{"formula": "cubic MnSe2", "sg": "Pa-3", "case": "spins ferromagnetic", "xc": "hybrid DFT (HSE06)", "theoretical band gap [eV]": 0.00}
{"formula": "hexagonal CdTe", "sg": "P6_3/mmc", "xc": "DFT-PBE", "volume [Å³ per atom]": 29.1, "observed": "CdTe (F-43m): volume 34.01 Å³/atom (diffraction)"}
{"formula": "orthorhombic PtNi3Al4", "sg": "Cmmm", "case": "+1.5% shear strain between [001] and [010]", "xc": "DFT-PBEsol", "mean distance to the nearest neighbour [Å]": 2.491, "shortest distance from Al to its first shell of neighbours [Å]": 2.472, "longest distance from Al to its first shell of neighbours [Å]": 3.102}
{"formula": "hexagonal AuAlSe2", "sg": "P6_3/mmc", "xc": "PBEsol+D3", "elastic constant C44 [GPa]": -2.48}